Computed values

With r2SCAN+rVV10, we obtain for RuMoF6 (R-3) a formation energy from the elements of -2.24 eV/atom.
Calculations on Sr2CrIrO6 (I4/m, tetragonal) with r2SCAN meta-GGA yield a net magnetization of 0.10 Bohr magnetons per atom.
With r2SCAN meta-GGA, we obtain for B2SeS (R3m, rhombohedral) a net magnetization of 0.00 Bohr magnetons per atom.
With HSE06 hybrid DFT, we obtain for Lu2ThS4 (P2/m, monoclinic) a net magnetization of 0.00 Bohr magnetons per atom.
With r2SCAN meta-GGA, we obtain for Ag5Ge2Cl9 (P-1, triclinic) a crystallographic density Dx of 4.35 g/cm³, an energy above the lowest-energy combination of other phases of 76 meV per atom and a cohesive energy (E_coh) of 2.78 eV/atom.
Calculations on EuRhSi (I41md) with r2SCAN meta-GGA yield a maximum local magnetic moment of 6.68 μB, a magnetisation μ0M of 0.00 T, a Fermi-level spin polarization magnitude of 0.0 % and an energy advantage of parallel spin alignment over the best alternative arrangement of -13 meV per magnetic atom.
With r2SCAN meta-GGA, we obtain for TiMnGe (P-62m, hexagonal) a crystallographic density Dx of 6.37 g/cm³, an energy above the lowest-energy combination of other phases of -100 meV per atom, a cohesive energy (E_coh) of 4.51 eV/atom and an electronic density of states at the Fermi level N(EF) of 0.36 per eV per atom.
Calculations on Mg3SbAs (P3m1, trigonal) with r2SCAN meta-GGA yield a crystallographic density Dx of 3.78 g/cm³, an energy above the lowest-energy combination of other phases of 50 meV per atom and a cohesive energy (E_coh) of 2.72 eV/atom.
With r2SCAN+rVV10, we obtain for Ca2PCl (R-3m, rhombohedral) a mean atomic volume of 25.0 A^3/atom.
With PBE+U, we obtain for ZnCo4O5 (I-4) a crystallographic density Dx of 5.16 g/cm³.
Calculations on Co2Pa2O7 (Fd-3m, cubic) with r2SCAN+U yield a net magnetization of 0.00 Bohr magnetons per atom.
Calculations on LaTiNbO6 (Cm, monoclinic) with r2SCAN meta-GGA yield a crystallographic density Dx of 4.99 g/cm³, an energy above the lowest-energy combination of other phases of 21 meV per atom and a cohesive energy (E_coh) of 6.94 eV/atom.
With r2SCAN meta-GGA, we obtain for Laves phase KBi2 a net magnetization of 0.00 Bohr magnetons per atom.
Calculations on LiFe2F6 (P3, trigonal) with r2SCAN+U yield a mean atomic volume of 11.4 A^3/atom. Measurements on LiFe2F6 (P42nm) find a volume of 11.34 Å³/atom (diffraction).
Calculations on Ca(HSO4)2·H2O (P2/c, monoclinic) with r2SCAN+rVV10 yield a mean atomic volume of 11.2 A^3/atom.
Calculations on LiMn2SnN (P4/mmm, tetragonal) with r2SCAN meta-GGA yield a maximum spin polarization of the current over all directions of 27 %, a maximal altermagnetic spin-splitting energy of 1.95 eV, an average altermagnetic spin splitting of 0.546 eV and an energy of the lowest non-altermagnetic order relative to the lowest altermagnetic order of 89.1 meV per magnetic atom.
Calculations on Ga2CrSbTe3 (R3m) with r2SCAN+rVV10 (remark: the magnetic order is undecided) yield a maximum local magnetic moment of 3.24 μB, a magnetisation μ0M of 0.18 T and an energy advantage of parallel spin alignment over the best alternative arrangement of -0.2 meV per magnetic atom.
Calculations on BaMnCuSb2 (I-4m2, tetragonal) with DFT (PBE) yield a crystallographic density Dx of 6.36 g/cm³, an energy above the lowest-energy combination of other phases of 61 meV per atom, a cohesive energy (E_coh) of 3.34 eV/atom and an electronic density of states at the Fermi level N(EF) of 0.28 per eV per atom.
With r2SCAN meta-GGA, we obtain for Li2AgCuO4 (P2/c, monoclinic) (no spin) a calculated minimum direct band gap of 1.12 eV.
Calculations on Fe2TiGa (Fm-3m) (compare: mixture) with PBEsol against the same mixture yield a PBEsol energy relative to the mixture of competing phases of -78 meV per atom.
Calculations on Ti4Ni3Cu (Pmm2) with r2SCAN meta-GGA yield a crystallographic density Dx of 6.61 g/cm³, an energy above the lowest-energy combination of other phases of 41 meV per atom, a cohesive energy (E_coh) of 4.87 eV/atom and an electronic density of states at the Fermi level N(EF) of 0.78 per eV per atom.
With r2SCAN meta-GGA, we obtain for BaAlF5 (C2/c, monoclinic) a calculated minimum direct band gap of 7.65 eV.
With DFT (PBE), we obtain for CdCrCl4 (I41md, tetragonal) a net magnetization of 0.67 Bohr magnetons per atom.
With r2SCAN+rVV10, we obtain for Ni2In-type CaH2 (P63/mmc, hexagonal) a crystallographic density Dx of 2.12 g/cm³, an energy above the lowest-energy combination of other phases of 57 meV per atom and a cohesive energy (E_coh) of 2.93 eV/atom. In the lab, CaH2 (Pnma) shows a density of 1.9 g/cm³ (298 K) and a cohesive energy of 2.75 eV per atom.